Ga2Y [P6/mmm], (0001) biaxial strain, ε = +2.4%; PET-OMAD-S (machine-learned potential); atomic volume 20.5 Å³ per atom [observed: unstrained Ga2Y (P6/mmm): volume = 21.05 Å³/atom (diffraction)]